DFT results

1. rhombohedral lithium indate in R-3m: GGA-PBEsol volume per atom 13.5 A^3/atom
2. orthorhombic InAu3Se2 in Pmmm: PET-OMAD-S (machine-learned potential) (remark: doubtful: it relaxed to a cell whose proportions differ from the given one's by over 8%) volume per atom 24.6 A^3/atom
3. tetragonal Hf2Pd in I4/mmm: PET-OMat-S (machine-learned potential) volume per atom 19.6 A^3/atom [measured: volume = 19.48 Å³/atom (diffraction)]
4. hexagonal ZrRuSi in P-62m, at 6 gigapascals: MACE-MPA-0 (machine-learned potential) volume per atom 15.7 A^3/atom [measured: ZrRuSi (P-62m) at ambient pressure: volume = 15.78 Å³/atom (diffraction)]
5. tetragonal Ba3Zr3In2C2 in P-4m2: MACE-MPA-0 (machine-learned potential) volume per atom 26.8 A^3/atom
6. monoclinic PtNiGe2 in P21/m, +0.75% (001) biaxial strain: optB88-vdW volume per atom 15.8 A^3/atom
7. cubic Nb6CoCu in Pm-3, uniaxially strained by -0.8% along [001]: SevenNet-l3i5 (machine-learned potential) volume per atom 16.7 A^3/atom
8. tetragonal B2PAs in P-4m2: SevenNet-0 (machine-learned potential) volume per atom 12.8 A^3/atom
9. tetragonal LaYGa2O6 in P4/mmm: PET-OMat-S (machine-learned potential) volume per atom 11.6 A^3/atom
10. hexagonal-diamond germanium in P63/mmc, uniaxially strained by -0.75% along [11-20]: PET-OMAD-S (machine-learned potential) volume per atom 22.7 A^3/atom [measured: unstrained Ge (Fd-3m): volume = 22.63 Å³/atom (298 K, diffraction)]
11. Mg2CdZn5O8 in Cm, -0.5% biaxial strain in the (001) plane: r²SCAN volume per atom 12.3 A^3/atom
12. HfTaV4N6 in P3m1, -0.8% biaxial strain in the (10-10) plane: SevenNet-0 (machine-learned potential) volume per atom 9.6 A^3/atom
13. cubic aluminium nitride in F-43m, +0.8% (001) biaxial strain: GGA-PBEsol volume per atom 10.6 A^3/atom [measured: unstrained AlN (P63mc): volume = 10.43 Å³/atom (diffraction)]
14. trigonal Ta2Si4C5Ge in P3m1: rev-vdW-DF2 volume per atom 12.6 A^3/atom
15. monoclinic TaNb2AsO10 in Pm, at 4 gigapascals: r²SCAN volume per atom 13.0 A^3/atom
16. ScSe in F-43m: PBE+D3(BJ) volume per atom 26.7 A^3/atom [measured: ScSe (Fm-3m): volume = 20.09 Å³/atom (diffraction)]